First-principles data

formula, space group, system, theory, remark, result, expt.
Pb₂Zn₂SeTe₃, P4̄m2, under 3 GPa pressure, r²SCAN, -, lattice constant a 4.223 Å; unit cell dimension c 14.38 Å; mass density 6.518 g/cm^3; average distance from each atom to its closest neighbor 2.716 Å; distance from tellurium to the closest atom in its first coordination shell 2.596 Å; longest Te bond length in the first coordination shell 3.043 Å, -
BaCrS₂, P4/nmm, "+3% biaxial strain parallel to (001), zero out-of-plane strain", r2SCAN+SOC, -, calculated energy gap 0.00 eV, -
Cu5Si, C2/m, -, OFR2, -, calculated energy gap 0.00 eV, -
BaZrO3, I4/mcm, +2.25% shear strain between [100] and [001], evGW@r2SCAN, -, calculated min. direct gap 5.455 eV; 50th-percentile optical transition energy 10.67 eV, "unstrained BaZrO3 (cubic perovskite, Pm-3m): smallest direct gap 5.3 eV (Γ-Γ)"
tellurium dioxide, C2/c, -, r2SCAN+D3(BJ), -, electron effective mass m* 0.50 m_0, -
ZrTi₃B₂, P1, "P1 chemical order, 46% hetero-pairs", HSE, doubtful: it includes the strain energy of another functional's geometry, total-energy difference E − E(ordered Cm) 1.336 meV/atom, -
Mn₄SnSe₈, R3̄m, spin polarisation off, rMS-RPBEl, doubtful: it includes the strain energy of another functional's geometry, energy relative to the FM-initialized state 1477 meV per Mn atom, -
CuIn4AlTe8, P-42m, -, GGA-PBEsol, -, enthalpy of formation -0.27 eV per atom, -
Li₃PdGa₂Al₃, P6̄2m, -, r2SCAN-L, -, volume per atom 15.3 Å3/atom, -
CrCo3Sb4, P-3m1, spins up-up-down, WC, -, density of states within about 0.4 eV of the Fermi energy 0.733 states/eV per atom; spin polarization near the Fermi level 0.20 %; largest atomic spin magnetic moment 2.695 μB; energy relative to the ferromagnetically initialized state 114.2 meV per Cr atom, -
Pb₂SiGe₂, Cm, -, mBEEF, -, density of states within about 0.2 eV of the Fermi energy 0.126 states/eV per atom, -
PbMn2F6, P-31m, spins ferromagnetic, LAK, doubtful: it includes the strain energy of another functional's geometry, enthalpy of formation -2.97 eV per atom, -
B2 NiMn, Pm3̄m, (001) in-plane biaxial strain of -0.5%, GGA-PBEsol, -, mass density 7.989 g/cm^3; average distance from each atom to its closest neighbor 2.485 Å; distance from nickel to the closest atom in its first coordination shell 2.485 Å; longest Ni bond length in the first coordination shell 2.485 Å; lattice strain perpendicular to the (001) planes 0.972 %, -
C₅H₄N₂O₃S₂, P1̄, under 2 GPa pressure, PET-MAD-S 1.6+D3(BJ) (machine-learned potential), -, volume per atom 10.0 Å3/atom, "C5H4N2O3S2 (P-1) at ambient pressure: volume 11.38 Å³/atom (293 K, diffraction)"
LuNi₃Si₂, P6/mmm, (0001) in-plane biaxial strain of +1.5%, rev-vdW-DF2, -, calculated energy gap 0.00 eV, -
GaAlPSb, P2/m, -, GGA-PBEsol, -, enthalpy of formation -0.02 eV per atom, -
Ti₂MoPd, P4/mmm, -, optB88-vdW, -, enthalpy of formation -0.46 eV per atom, -
Ba₇Bi₃N₂, I4/mmm, -, GGA-PBEsol, -, enthalpy of formation -0.86 eV per atom, -
SrGe₃Te₄, Pm, -, WC, -, absorption edge at α = 10 μm⁻¹ 0.981 eV; reflectance R at λ = 589 nm 52.42 %; refractive index at a wavelength of 589 nm 4.384; extinction coefficient k at 589 nm 2.805; refractive index at a wavelength of 193 nm 1.108; extinction coefficient k at 193 nm 1.938, -
AuInSn₄, I4̄m2, -, BEEF-vdW, -, volume per atom 27.9 Å3/atom, -
Li₈SnGeO₈, Amm2, "[010], [001] shear strain component = +1.5%", GGA-PBEsol, -, electron effective mass m* 0.58 m_0, -
CoNiAgAl₃, I4/mmm, "I4/mmm chemical order, 80% hetero-pairs", PBEsol+DMFT, -, calculated energy gap 0.00 eV, -
AuZn₅, P6̄2m, -, r²SCAN, doubtful: two programs disagree under PBEsol, refractive index at a wavelength of 193 nm 0.591, -
PbCd5Se4Te2, P3m1, -, GGA-PBEsol, -, electron effective mass m* 0.15 m_0, -
W₃Co₂Al₃, P6̄2m, (112̄0) in-plane biaxial strain of +1.2%, r²SCAN, -, density of states within about 0.2 eV of the Fermi energy 0.600 states/eV per atom; energy relative to the unstrained structure 3.797 meV/atom; avg. in-plane stress (+ = tension) 3.657 GPa, -
InBiTe, Pnma, -, PET-OMat-S (machine-learned potential), doubtful: it relaxed to a cell whose proportions differ from the given one's by over 8%, lowest ω_opt(Γ) (< 0 if imaginary) 22.49 cm-1, -
PbSiC₂, Pmm2, under 1.5 GPa pressure, r2SCAN+rVV10, -, longest Pb bond length in the first coordination shell 2.665 Å; change in cell volume -2.809 %, -
B8 barium oxide, -, -, r2SCAN+rVV10, -, volume per atom 20.2 Å3/atom, -
HfAg₈, I4/mmm, -, GGA-PBEsol, -, enthalpy of formation 0.04 eV per atom, -
cesium tetrafluoroantimonate(III), C2, -, HSE, -, electron effective mass m* 1.26 m_0, -
Lu₄CuIn₃, P4/mmm, (001) in-plane biaxial strain of +1.6%, SG4, -, calculated energy gap 0.00 eV, -
SrPdF₆, R3̄, -, DFT-LDA, -, volume per atom 13.7 Å3/atom, -